First-principles data

Crystal	Symmetry	Case	lab value	Functional	Calculated energy gap [eV]
In2SiGeO7	No. 8	-	-	HSE06@PBE	4.24
SnSi5(11-20) slab	No. 156	6.0-Å-thick slab passivated with hydrogen	-	HSEsol	2.07
HfNb3S8	No. 164	-	-	PBE+D3(BJ)	0.00
chalcopyrite AgGaS2(110) slab	-	slab thickness = 8.0 Å	bulk AgGaS2 (I-42d): band gap = 2.73 eV (direct)	PBE0@PBE	3.63
ordered Ge0.25Si0.75(001) slab	No. 63	7.8-Å-thick slab passivated with hydrogen	-	DFT-HSE06	1.91
Ni2Ga3(0001) slab	No. 164	slab thickness = 9.8 Å	-	DFT-PBE	0.00
TlGeF3	No. 11	isolated sheet, 2-layer	-	HSE06@PBE	4.39
ordered Ta0.5Nb0.5C(110) slab	No. 123	slab thickness = 6.6 Å	-	PW91	0.00
Cu2InGaO4(10-10) slab	No. 164	slab thickness = 5.4 Å	-	DFT-PBEsol	0.54
ordered HgS0.5Te0.5(11-20) slab	No. 160	slab thickness = 6.5 Å	-	DFT-PBE	0.87
CuPt-ordered GaP0.5As0.5(11-20) slab	-	slab thickness = 8.0 Å	bulk GaP0.5As0.5 (alloy, F-43m): band gap = 2.0 eV (300 K)	revPBE	1.30
K3GaP2	C2/c	(110) surface, 7.3 Å film	-	optB88-vdW	0.99
WN(10-10) slab	No. 194	slab thickness = 9.8 Å	-	DFT-PBE	0.00
zinc-blende HgSe(110) slab	-	slab thickness = 8.7 Å	bulk HgSe (F-43m): band gap = 0.0 eV (zero-gap material)	DFT-HSE06	1.31
ScInTa2O8	P2	-	-	DFT-HSE06	5.27
ordered Mg0.25Zn0.75O(010) slab	No. 8	slab thickness = 8.1 Å	Mg0.25Zn0.75O (alloy, P63mc): band gap = 3.83 eV (film, optical absorption)	RPBE	2.03
HfScN2	No. 123	-	-	DFT (LDA)	0.00
SrCaN	P2/m	(110) surface, 9.5 Å film	-	AM05	0.00
NbMoCo4	No. 216	-	-	DFT-PBE	0.00
PtNiSi(100) slab	No. 119	slab thickness = 5.8 Å	bulk PtNiSi (P-62m): band gap = 0 eV (metallic, no gap)	DFT-PBE	0.00
SrZnNF(100) slab	No. 129	slab thickness = 3.7 Å	-	DFT-PBEsol	0.96
ordered Cd0.5Zn0.5S(11-20) slab	No. 156	slab thickness = 5.9 Å	-	DFT-PBEsol	2.28
ordered Mg0.5Zn0.5O(11-20) slab	No. 156	slab thickness = 8.2 Å	Mg0.5Zn0.5O (alloy, P63mc): band gap = 4.5 eV (film)	PBE0@PBE	4.55
In6Al5GaP10As2	No. 1	-	-	HSE06@PBE	1.82